Calculated properties

When CdTm (Pm-3m) is measured, a = 3.663 Å (CsCl type, 298 K).
Task: estimate the rev-vdW-DF2 result for CsCl-type CdTm (Pm-3m, #221).
Answer: lattice parameter a 3.658 Å

In experiments on PdErSb (F-43m), a = 6.472 Å (single crystal, single-crystal X-ray diffraction).
Q: What does BLYP give for half-Heusler PdErSb?
A: The lattice parameter a is 6.679 Å.

Measurements on LaSb (Fm-3m) find a = 6.48 Å (NaCl type (B1)).
Task: estimate the vdW-DF2 result for rock-salt LaSb (Fm-3m, #225).
Answer: lattice parameter a 6.726 Å

When CsTa3O12Se2 (P-3m1) is measured, a = 5.515, c = 10.571 Å (293 K, diffraction).
Q: What does HSE06 give for CsTa3O12Se2 (P-3m1, #164)?
A: The lattice parameter a is 5.535 Å and the unit cell dimension c is 10.892 Å.

Measurements on Ga2Na2GeS6 (Fdd2) find a = 12.405, b = 22.73, c = 7.274 Å (single crystal, 293 K, single-crystal X-ray diffraction, on the paper's own axes).
Q: What does vdW-DF2 give for Ga2Na2GeS6 (Fdd2, #43)?
A: The lattice parameter a is 12.898 Å, the unit-cell edge length b is 23.520 Å and the unit cell dimension c is 7.373 Å.

When LiInS2 (Pna21) is measured, a = 6.874, b = 8.033, c = 6.462 Å (orthorhombic wurtzite-type (beta-NaFeO2 type), Pna21 setting, X-ray diffraction, on the paper's own axes).
Task: estimate the HSE06 result for LiInS2 (Pna21).
Answer: lattice parameter a 6.951 Å, unit-cell edge length b 8.105 Å and unit cell dimension c 6.511 Å

Experiment gives CeC2 (I4/mmm) a = 3.881, c = 6.487 Å (C11_a).
Q: What does r²SCAN-L give for tetragonal CeC2?
A: The lattice parameter a is 3.836 Å and the unit cell dimension c is 6.402 Å.

As measured, KHF2 (I4/mcm) has a = 5.68, c = 6.82 Å (F5_2 type).
Task: estimate the HSE06 result for α-KHF2 (I4/mcm).
Answer: lattice parameter a 5.690 Å and unit cell dimension c 6.852 Å

When SrCO3 (Pnma) is measured, a = 6.027, b = 5.107, c = 8.414 Å (diffraction, on the paper's own axes).
Q: What does r²SCANh give for strontianite (SrCO3) (Pnma, #62)?
A: The lattice parameter a is 5.990 Å, the unit-cell edge length b is 5.103 Å and the unit cell dimension c is 8.413 Å.

Task: estimate the r²SCANh result for BaV2O6·H2O (P212121).
Answer: lattice parameter a 7.375 Å, unit-cell edge length b 8.975 Å and unit cell dimension c 9.796 Å

As measured, In2HgSe4 (I-4) has a = 5.764, c = 11.8 Å (defect chalcopyrite, 298 K).
Q: What does HSE06+D3 give for defect chalcopyrite In2HgSe4?
A: The lattice parameter a is 5.801 Å and the unit cell dimension c is 11.429 Å.

When Bi2S3 (Pnma) is measured, a = 11.316, b = 3.971, c = 11.178 Å (diffraction, on the paper's own axes).
Q: What does revPBE give for orthorhombic Bi2S3 (remark: it relaxed far from the starting structure)?
A: The lattice parameter a is 16.099 Å, the unit-cell edge length b is 4.062 Å and the unit cell dimension c is 10.866 Å.

When MgCu2SiS4 (Pmn21) is measured, a = 7.563, b = 6.448, c = 6.179 Å (293 K, diffraction, on the paper's own axes).
Q: What does LAK give for wurtz-stannite MgCu2SiS4?
A: The lattice parameter a is 7.590 Å, the unit-cell edge length b is 6.521 Å and the unit cell dimension c is 6.244 Å.

Experimentally, CdYCsSe3 (Cmcm) has a = 4.239, b = 15.819, c = 11.064 Å (153 K, diffraction, on the paper's own axes).
Q: What does HSE06 give for CdYCsSe3 (Cmcm, #63)?
A: The lattice parameter a is 4.283 Å, the unit-cell edge length b is 16.249 Å and the unit cell dimension c is 11.171 Å.

When Pt3Li2B (P4332) is measured, a = 6.755 Å (diffraction).
Task: estimate the PBE result for Pt3Li2B (P4332, #212).
Answer: lattice parameter a 6.831 Å

Q: What does revTPSS give for AlI3 (P21/c, #14) (remark: it relaxed far from the starting structure)?
A: The lattice parameter a is 10.945 Å, the unit-cell edge length b is 7.638 Å, the unit cell dimension c is 13.565 Å and the lattice angle β is 108.99 degrees.

Experimentally, CaRbF3 (Pm-3m) has a = 4.452 Å (cubic perovskite, X-ray powder diffraction).
Task: estimate the BLYP result for CaRbF3 (Pm-3m, #221).
Answer: lattice parameter a 4.549 Å

Experiment gives LiCsSO4 (Pnma) a = 8.82, b = 5.456, c = 9.456 Å (diffraction, on the paper's own axes).
Task: estimate the PBE result for LiCsSO4 (Pnma, #62).
Answer: lattice parameter a 8.961 Å, unit-cell edge length b 5.526 Å and unit cell dimension c 9.693 Å

In experiments on VYO4 (I41/amd), a = 7.118, c = 6.289 Å (zircon type, single crystal).
Q: What does PBEsol give for zircon-type VYO4?
A: The lattice parameter a is 7.109 Å and the unit cell dimension c is 6.239 Å.

As measured, Ta4Ba5O15 (P-3m1) has a = 5.79, c = 11.802 Å (powder XRD).
Task: estimate the HSEsol result for hexagonal perovskite Ta4Ba5O15.
Answer: lattice parameter a 5.740 Å and unit cell dimension c 11.730 Å

Experimentally, Ni3B (Pnma) has a = 5.222, b = 6.617, c = 4.392 Å (293 K, diffraction, on the paper's own axes).
Q: What does r²SCAN give for Ni3B (Pnma, #62)?
A: The lattice parameter a is 5.157 Å, the unit-cell edge length b is 6.547 Å and the unit cell dimension c is 4.331 Å.

Task: estimate the BLYP result for Ba6SbB3S12 (P21/c, #14) (remark: it relaxed far from the starting structure).
Answer: lattice parameter a 13.420 Å, unit-cell edge length b 21.725 Å, unit cell dimension c 8.861 Å and lattice angle β 102.71 degrees

As measured, Tb (P63/mmc) has a = 3.6, c = 5.7 Å (cph).
Task: estimate the vdW-DF2 result for hcp Tb (P63/mmc).
Answer: lattice parameter a 3.678 Å and unit cell dimension c 5.769 Å

In the lab, Fe2Mo3O8 (P63mc) shows a = 5.782, c = 10.07 Å (single crystal, 300 K, synchrotron single-crystal XRD).
Task: estimate the MS2 result for Fe2Mo3O8 (P63mc).
Answer: lattice parameter a 5.761 Å and unit cell dimension c 9.993 Å

Experiment gives InCuTe2 (I-42d) a = 6.2, c = 12.44 Å.
Task: estimate the B3LYP result for InCuTe2 (I-42d, #122).
Answer: lattice parameter a 6.368 Å and unit cell dimension c 12.767 Å

As measured, RhSc (Pm-3m) has a = 3.204 Å (CsCl type).
Q: What does r²SCAN+D3 give for B2 RhSc (Pm-3m, #221)?
A: The lattice parameter a is 3.192 Å.

As measured, CrPdO2 (R-3m) has a = 2.923, c = 18.093 Å (delafossite, 300 K, hexagonal setting, synchrotron X-ray powder diffraction).
Q: What does rev-vdW-DF2 give for CrPdO2 (R-3m, #166)?
A: The lattice parameter a is 2.894 Å and the unit cell dimension c is 18.328 Å.

Q: What does r²SCAN give for W2YbKO8 (C2/c, #15)?
A: The lattice parameter a is 10.636 Å, the unit-cell edge length b is 10.266 Å, the unit cell dimension c is 7.495 Å and the lattice angle β is 130.81 degrees.

As measured, TiNiSb (F-43m) has a = 5.878 Å (diffraction).
Task: estimate the revPBE result for TiNiSb (F-43m).
Answer: lattice parameter a 5.987 Å

Experiment gives TaCl4 (C2/m) a = 11.898, b = 6.775, c = 8.145 Å (diffraction cell quoted from ICSD 402406, on the paper's own axes).
Q: What does B3LYP give for TaCl4 (C2/m, #12)?
A: The lattice parameter a is 19.264 Å, the unit-cell edge length b is 6.903 Å, the unit cell dimension c is 12.430 Å and the lattice angle β is 130.46 degrees.

In the lab, In2O3 (Ia-3) shows a = 10.118 Å (bcc cubic).
Task: estimate the vdW-DF2 result for bixbyite In2O3 (Ia-3, #206).
Answer: lattice parameter a 10.465 Å

When Be4B (P4/nmm) is measured, a = 3.365, c = 7.05 Å (tetragonal).
Task: estimate the HSEsol result for Be4B (P4/nmm, #129).
Answer: lattice parameter a 3.331 Å and unit cell dimension c 6.986 Å